DFT results

With PBEsol, we obtain for tetragonal MgSc3Fe2 (P4/mmm, tetragonal) a computed band gap of 0.00 eV.
Calculations on silicon at the arsenic position (SiAs) in tetragonal MgPd7As2Te2 (I4/mmm, tetragonal) (1 of 4 replaced) with PBEsol yield a substitution energy of -0.01 eV.
With HSE06, we obtain for C substituting for N in Sc2AlN (P63/mmc) (25% C) a density of states within about 0.4 eV of the Fermi level of 0.370 states/eV per atom.
Calculations on a neutral Ca-on-Sr antisite in SrCa2Ir (Cmcm) (24-atom cell) with r²SCAN+SOC yield a density of states within about 0.4 eV of the Fermi level of 0.525 states/eV per atom.
Calculations on an orthorhombic La2HfZrPt2(001) slab (Ibam, orthorhombic) (7.0 Å thick film) with optB88-vdW yield a density of states within about 0.2 eV of the Fermi level of 1.209 states/eV per atom.
With PET-OMat-S (machine-learned potential), we obtain for Ir4Cu3Ni (Fmm2) a volume of 13.3 Å³ per atom.
With PET-OMAD-S (machine-learned potential), we obtain for orthorhombic BaAu2P4 (Fddd, orthorhombic) a volume of 22.0 Å³ per atom. As measured, it has a volume of 22.54 Å³/atom (293 K, diffraction).
Calculations on an orthorhombic YTaN2O(110) slab (Pnma, orthorhombic) (9.2 Å thick film) with TM yield an ionization potential of 5.39 eV.
With r2SCAN, we obtain for a neutral selenium vacancy (VSe) (site 1 of 3) in monoclinic Sc6PtSe5 (C2/m, monoclinic) (cell size N_atoms = 36) a density of states within about 0.4 eV of the Fermi level of 0.504 states/eV per atom.
With PBEsol, we obtain for an orthorhombic MgZn2Te3(110) slab (C222_1, orthorhombic) (11.8 Å thick film) an electron affinity of 3.60 eV.
With optB86b-vdW+U, we obtain for CsFeI2Br (C2/m) a largest spin moment on one atom of 3.615 μB.
With PBEsol, we obtain for CsMgTlCl6 (P312) a computed band gap of 2.52 eV.
With HSE06, we obtain for a hexagonal BaPt2In(10-10) slab (P6_3/mmc, hexagonal) (8.0 Å thick film) a computed band gap of 0.00 eV.
With MACE-MPA-0 (machine-learned potential), we obtain for Mo4Cr2S4AsSe7 (Cm) (middle pair) (remark: doubtful: it includes the strain energy of another functional's geometry) an interaction energy of the pair (negative for attraction) of -0.173 eV.
Calculations on an orthorhombic Rh2Sn(001) slab (Pnma, orthorhombic) (8.0 Å thick film) with PBEsol yield a density of states within about 0.2 eV of the Fermi level of 1.080 states/eV per atom.
With HSE12s, we obtain for wurtz-stannite CZSiS a computed band gap of 2.91 eV. As measured, Cu2ZnSiS4 (Pmn21) has a band gap of 2.94 eV (orthorhombic, wurtzite-derived).